crystal; space group; case; measured; method; remark; result
V2Au; C2/m; -2.4% axial strain in the [001] direction; -; r²SCAN; -; calculated electronic band gap 0.00 eV
Sc2HfAlC; P4/mmm; -; -; r2SCAN+SOC; -; calculated electronic band gap 0.00 eV
RuRhAl; Cmcm; lattice parameters set to RuCoAl values; -; r²SCAN; -; DOS within ~0.2 eV of EF 0.998 states/eV per atom
cadmium metastannate (CdSnO3); R3c; -; -; PET-OMAD-S (machine-learned potential); without LO-TO splitting; highest Γ-point phonon frequency 673 cm^-1
BaSrMn2Sn2Sb2; Amm2; -; -; GGA-PBEsol; -; "DOS within ~0.4 eV of EF 0.583 states/eV per atom; spin polarization near EF -15.79 %; arithmetic mean of the Voigt and Reuss shear moduli 20.76 GPa; VRH-averaged elastic modulus E 54.87 GPa; highest Γ-point phonon frequency of the simulation cell 233.3 cm^-1; maximum atom-resolved spin moment 2.968 Bohr magnetons"
MgNb2O6; Amm2; -; MgNb2O6 (Pbcn): optical gap = 4.2 eV (single crystal, 15 K, optical absorption edge); HISS; -; calculated electronic band gap 6.06 eV
GaAl4N5; I-4; -; -; GGA-PBEsol; -; "hole effective mass (harmonic mean over directions) 0.613 m0; arithmetic mean of the Voigt and Reuss shear moduli 115.7 GPa; VRH-averaged elastic modulus E 290.6 GPa; stiffness matrix element C11 321.9 GPa; stiffness matrix element C12 116.4 GPa; stiffness matrix element C13 155.3 GPa"
Na2SrBr4; C2/m; -; -; r2SCAN+D3(BJ)-ATM; -; "mean clamped-ion dielectric constant 2.731; n∞ (orientational average) 1.653"